Formula	Symmetry	Functional	θD from elastic constants [K]	experiment
ordered Mg0.2Zn0.8O	I-4	DFT-PBEsol	413.1	-
GdRhH6	R-3m	DFT-r2SCAN	442.2	-
InPt2Ba	R-3m	DFT-HSE06	178.6	-
MoVP2	P-3m1	DFT-HSE06	693.2	-
Al5PtMoNb	Pmm2	DFT-PBEsol	475.3	-
TlBa2CsI6	R3	DFT-PBEsol	69.73	-
AlGa2ScN4	R-3m	DFT-PBEsol	756.7	-
Mg3Hf4Zr2N3	P-1	PET-OMAD-S (machine-learned potential)	348.6	-
Ca3EuSn8	P-3m1	PET-OMat-S (machine-learned potential)	173.1	-
PdRb2S2	Immm	DFT-PBEsol	225.6	-
ZrAl3	R-3m	DFT-r2SCAN	552.2	ZrAl3 (I4/mmm): Debye temperature 575 K (from elastic constants, from measured room-temperature elastic constants)
Bi3SnIn5Te	P1	MACE-MPA-0+D3(BJ) (machine-learned potential)	127.3	-